{"formula": "Al4As7In4N", "sg": "R3m, rhombohedral", "case": "at 2 GPa", "xc": "MACE-MPA-0+D3(BJ) (machine-learned potential)", "volume per atom [Å³ per atom]": 23}
{"formula": "PPt5Zn", "sg": "P4/mmm, tetragonal", "xc": "PET-OMat-S (machine-learned potential)", "volume per atom [Å³ per atom]": 15}
{"formula": "InTa3", "sg": "P6_3/mmc, hexagonal", "xc": "DFT-HSE06", "N(E) within ~0.2 eV of E_F [states/eV per atom]": 0.829}
{"formula": "Cd4HgS3Te2", "sg": "R3m", "case": "+6.75% shear strain between [11-20] and [1-100]", "xc": "DFT-PBEsol", "remark": "doubtful: differences from other cells or methods may come from unequal k-meshes, smearings or other settings", "minimum optical phonon frequency ω_min at the Γ point (imaginary modes negative) [cm-1]": 19.73}
{"formula": "Cd2SSe4Zn3", "sg": "R3m, rhombohedral", "xc": "DFT-r2SCAN", "remark": "without LO-TO splitting", "top zone-centre optical mode [cm-1]": 317}
{"formula": "CaGeP2O8", "sg": "C2/m", "xc": "DFT (LDA)", "calculated band gap E_g [eV]": 3.9}
{"formula": "CaGaGePd", "sg": "R3m, rhombohedral", "xc": "rVV10", "volume per atom [Å³ per atom]": 22}
{"formula": "BiCu2LiS4", "sg": "I-42m, tetragonal", "case": "-1.5% biaxial strain in the (001) plane", "xc": "DFT-HSE06", "E(ε) − E(0) [meV atom⁻¹]": 1.711, "direction-averaged in-plane stress σ_ip (positive for tension) [GPa]": -0.861}
{"formula": "stannous iodide", "sg": "C2/m, monoclinic", "xc": "RS-DDH+SOC", "calculated direct gap E_g,dir [eV]": 2.298, "measured": "SnI2 (layered 2H-PbI2 type (1T) monolayer, P-3m1): band gap 2.94 eV (monolayer, film, scanning tunnelling spectroscopy)"}
{"formula": "AsGaIn3P3", "sg": "Pm, monoclinic", "case": "-1.5% biaxial strain in the (001) plane", "xc": "DFT-PBEsol", "E(ε) − E(0) [meV atom⁻¹]": 4.613, "direction-averaged in-plane stress σ_ip (positive for tension) [GPa]": -2.018}
{"formula": "GaIn2O6Sc", "sg": "P-6m2, hexagonal", "xc": "DFT-PBEsol", "formation energy per atom [eV/atom]": -2.2}
{"formula": "AsGd2O2", "sg": "I4/mmm, tetragonal", "xc": "DFT-r2SCAN", "elastic stiffness c13 [GPa]": 35.46, "elastic stiffness c33 [GPa]": 136.7, "elastic stiffness c44 [GPa]": 13.56, "maximum local spin moment [μB]": 6.907, "ν_H": 0.327, "longitudinal sound speed in the polycrystalline material [km/s]": 4.011}
{"formula": "RuN2", "sg": "Pnnm", "case": "at 3 GPa", "xc": "DFT-r2SCAN", "volume per atom [Å³ per atom]": 9}
{"formula": "Ca4O13Sc6", "sg": "I-43m, cubic", "xc": "HSE06+BSE", "E_b (lowest direct exciton) [eV]": 0.779, "lowest bright exciton energy [eV]": 4.428, "real part of the complex refractive index at 589 nm with excitonic effects": 1.831}
{"formula": "NaNbS3", "sg": "R-3, rhombohedral", "xc": "vdW-DF-cx", "incompressibility [GPa]": 35}
{"formula": "Au3Cu", "sg": "I4/mmm", "case": "-2.4% biaxial strain in the (100) plane", "xc": "DFT-PBEsol", "minimum optical phonon frequency ω_min at the Γ point (imaginary modes negative) [cm-1]": 89.13}
{"formula": "AsGaOZn", "sg": "Pca2_1, orthorhombic", "xc": "DFT-PBEsol", "remark": "doubtful: the gap is so narrow that the bands may be inverted", "electron band mass [m0]": 0.06}
{"formula": "Bi2Cu2O2SSe", "sg": "P4mm, tetragonal", "case": "-2.4% uniaxial strain along [001]", "xc": "PBEsol+D3(BJ)", "volume per atom [Å³ per atom]": 16}
{"formula": "cubic zinc dioxide", "case": "+1% biaxial strain in the (001) plane", "xc": "DFT-PBEsol", "E(ε) − E(0) [meV atom⁻¹]": 1.464, "direction-averaged in-plane stress σ_ip (positive for tension) [GPa]": 2.380}
{"formula": "AgCl4Li3", "sg": "R3m, rhombohedral", "xc": "DFT-r2SCAN", "formation energy per atom [eV/atom]": -1.7}
{"formula": "caesium nitrate", "sg": "Pmmn, orthorhombic", "xc": "DFT-HSE06", "calculated band gap E_g [eV]": 5.2}
{"formula": "Pt3Pd3GeSi2", "sg": "P-62m", "xc": "DFT-r2SCAN", "lattice parameter along the a axis [angstrom]": 6.445, "c-axis lattice parameter [angstrom]": 3.703, "ρ [g/cm^3]": 12.88, "mean nearest-neighbour distance [angstrom]": 2.446}
{"formula": "CaMg7", "sg": "P-6m2, hexagonal", "xc": "DFT (LDA)", "remark": "doubtful", "mixing enthalpy (reference states: Mg and Ca, both in space group P63/mmc) [meV atom⁻¹]": -2.457}
{"formula": "manganese distannide", "sg": "I4/mcm, tetragonal", "xc": "DFT (LDA)", "N(E) within ~0.4 eV of E_F [states/eV per atom]": 0.797, "spin polarization near E_F [%]": -24.75, "maximum local spin moment [μB]": 2.582, "measured": "ordered moment 2.33 μB (for Mn, neutron diffraction)"}